DFT results

perovskite RbPdF3; r²SCAN linear response, Monte Carlo; AFM transition temperature T_N from linear-response J_ij: 790 K
KCoF4 in Cmcm, transition: Néel; r²SCAN linear response, Monte Carlo; AFM transition temperature T_N from linear-response J_ij: 239 K
Sr2FeO3F in P4/mmm; r²SCAN linear response, Monte Carlo; AFM transition temperature T_N from linear-response J_ij: 655 K [experimental value: Sr2FeO3F (K2NiF4 type): Néel temperature = 358 K]
trigonal Fe1 N2 Sm1 in No. 152; r²SCAN linear response, Monte Carlo; AFM transition temperature T_N from linear-response J_ij: 1668 K
tetragonal Ca1 Fe2 S4 in No. 97; r²SCAN linear response, Monte Carlo; AFM transition temperature T_N from linear-response J_ij: 638 K
MnO in F-43m, transition: Néel; r²SCAN linear response, Monte Carlo; AFM transition temperature T_N from linear-response J_ij: 168 K [experimental value: MnO (Fm-3m): Néel temperature = 122 K (susceptibility maximum)]
tetragonal Co1 F6 K2 Pd1 in No. 123; r²SCAN linear response, Monte Carlo; AFM transition temperature T_N from linear-response J_ij: 557 K
LaVO3 in Pnma; r²SCAN linear response, Monte Carlo; AFM transition temperature T_N from linear-response J_ij: 176 K [experimental value: Néel temperature = 142 K (perovskite, powder, magnetization curves)]
orthorhombic Cl1 Cr1 I5 Rb3 in No. 38, transition: Néel; PBE+U linear response, Monte Carlo; AFM transition temperature T_N from linear-response J_ij: 64 K
monoclinic Co1 Cs1 O2 in No. 5; r²SCAN linear response, Monte Carlo; AFM transition temperature T_N from linear-response J_ij: 475 K [experimental value: Co1 Cs1 O2 (Cmce): Néel temperature = 423.7 K (by muon-spin relaxation)]
orthorhombic Cl1 Co1 I1 in No. 24, transition: Néel; r²SCAN linear response, Monte Carlo; AFM transition temperature T_N from linear-response J_ij: 79 K
tetragonal Ca1 H1 O2 V1 in No. 123; r²SCAN linear response, Monte Carlo; AFM transition temperature T_N from linear-response J_ij: 537 K